Simulation summary

Calculations on Sc$_{3}$Ru$_{2}$Ni intermetallic (Cmmm) with r2SCAN yield a volume of 16.0 Å³ per atom.

Calculations on Rh$_{3}$P$_{3}$I$_{4}$Cl$_{2}$ (Cm) with EV93 yield a hole mass (harmonic mean over directions) of 0.847 m_e.

Calculations on Ga$_{3}$As$_{2}$Sb (P3m1) (keeping the In$_{3}$As$_{2}$Sb lattice) with r2SCAN yield a theoretical band gap of 0.00 eV.

Calculations on Ga$_{2}$GeSe (I$\bar{4}$2d) (pressurized to 4 GPa) with HSE06 yield a theoretical smallest direct gap of 1.503 eV.

Calculations on Mg5SSe4 (I4/mmm) with LC-ωPBE yield a theoretical band gap of 7.65 eV.

With DD-PBE0, we obtain for indium gallium aluminum phosphide (In$_{2}$GaAlP$_{4}$) (Pm) (uniaxial [010] strain of -3%) a theoretical smallest direct gap of 1.566 eV.

Calculations on ordered In$_{0.25}$Ga$_{0.75}$P (P3m1) with PBEsol (remark: doubtful) yield a lattice thermal conductivity along the c axis at 300 K of 29.73 W/(m K).

Calculations on Cu$_{3}$Rb$_{2}$KAsP (R3m) with HSE06 yield a volume of 26.8 Å³ per atom.

With PET-OMAD-S+D3(BJ) (machine-learned potential), we obtain for ordered GaTe$_{0.5}$Se$_{0.5}$ (P$\bar{6}$m2) (uniaxial [11$\bar{2}$0] strain of +1.2%) a lowest optical phonon at the zone centre (negative if imaginary) of 25.67 cm⁻¹.

Calculations on Ti$_{3}$Co$_{4}$Zn intermetallic (R$\bar{3}$m) with PBEsol yield an elastic constant C13 of 126.2 GPa, an elastic constant C33 of 307.7 GPa, an elastic constant C44 of 63.07 GPa, a largest spin moment on one atom of 0.615 μB, a Poisson's ratio (Hill average) of 0.330 and a longitudinal speed of sound in a polycrystal of 6.139 km/s.

Calculations on Pt$_{2}$Cs$_{4}$S$_{2}$TeSe (Cm) (pressurized to 4 GPa) with r2SCAN yield a volume of 29.1 Å³ per atom.

With PET-OMAD-S (machine-learned potential), we obtain for Sc$_{4}$HfTiIr$_{6}$ intermetallic (C2/m) a bulk modulus of 178 GPa.

With r2SCAN, we obtain for strontium lead fluoride (SrPb$_{2}$F$_{6}$) (Immm) an energy of formation of -3.12 eV per atom.

Calculations on Nb$_{2}$TiCN$_{2}$ (Amm2) with r2SCAN yield a density of 7.056 g/cm³, a mean distance to the nearest neighbour of 2.209 Å, a lattice constant a of 2.809 Å, a lattice constant b of 8.907 Å, a lattice constant c of 5.149 Å and a mean distance from the Ti site to its 6 nearest neighbours of 2.207 Å.

Calculations on K4SeSO6 (P3m1) (-1% biaxial strain in the (0001) plane) with LDA yield a volume of 16.7 Å³ per atom.

With PET-OMAD-S (machine-learned potential), we obtain for barium diselenide (C2/c) a volume of 31.5 Å³ per atom. Experiment gives it a volume of 33.10 Å³/atom (diffraction).

Calculations on Se$_{5}$S$_{3}$ (P1) with HSE06+D3 yield a theoretical band gap of 2.46 eV.

Calculations on ordered In$_{0.5}$Ga$_{0.5}$S (Cm) with PET-OMAD-S+D3(BJ) (machine-learned potential) (remark: doubtful: it relaxed to a cell whose proportions differ from the given one's by over 8%) yield an energy of formation of -0.65 eV per atom.

Calculations on MoRh intermetallic (P4/mmm) with MACE-MPA-0 (machine-learned potential) yield a volume of 14.8 Å³ per atom.

Calculations on ordered Sn$_{0.375}$Si$_{0.375}$Ge$_{0.25}$ (Cm) with SOGGA11 yield a density of states within about 0.4 eV of the Fermi level of 0.133 states/eV per atom.

Calculations on LaHO$_{2}$ (P2$_{1}$/m) with r2SCAN+D3(BJ) yield an energy of formation of -2.81 eV per atom.

Calculations on La2Au3Zn (Pmm2) with MACE-MPA-0 (machine-learned potential) yield a shear modulus (Hill average) of 18.06 GPa, a Young's modulus (Hill average) of 49.81 GPa, a Poisson's ratio (Hill average) of 0.379, a longitudinal speed of sound in a polycrystal of 2.943 km/s, a transverse speed of sound in a polycrystal of 1.300 km/s and an elastic Debye temperature of 151.0 K.

Calculations on ScAlCO (P63mc) with r2SCAN yield an energy of formation of -1.97 eV per atom.

With GW (G0W0 from r2SCAN), we obtain for calcium magnesium telluride (CaMg$_{3}$Te$_{4}$) (P$\bar{4}$3m) a theoretical band gap of 3.90 eV.

Calculations on ScRhCu$_{2}$ intermetallic (P4/mmm) with HSE06 yield a lowest optical phonon at the zone centre (negative if imaginary) of 149.1 cm⁻¹.

Calculations on nickel diarsenide (C2/c) with PET-OMAD-S (machine-learned potential) (remark: without LO-TO splitting) yield a top optical phonon of 319 cm⁻¹.

Calculations on CoNi2IrAl4 (Pmmm) with r2SCAN+rVV10 yield a volume of 12.0 Å³ per atom.

With HSE06, we obtain for ordered CaBr$_{0.5}$Cl$_{3.5}$ (P1) a theoretical band gap of 3.52 eV.

With PET-MAD-S 1.6 (machine-learned potential), we obtain for Ni$_{2}$CuSn intermetallic (I4/mmm) ((001)-plane biaxial strain: +2%) an energy relative to the unstrained cell of 2.400 meV/atom and a mean in-plane stress, positive in tension of 1.234 GPa.

Calculations on copper(I) arsenide (Pm$\bar{3}$m) with PBEsol yield a birefringence (extraordinary less ordinary index) of 0.000.

Calculations on ordered Sc$_{0.5}$In$_{0.5}$N (R3m) ((0001)-plane biaxial strain: -1%) with r2SCAN yield a strain normal to the (0001) plane of 0.752 %.

With SCAN, we obtain for Ba3MgO (Pm-3m) (+2% biaxial strain in the (001) plane) a volume of 35.1 Å³ per atom.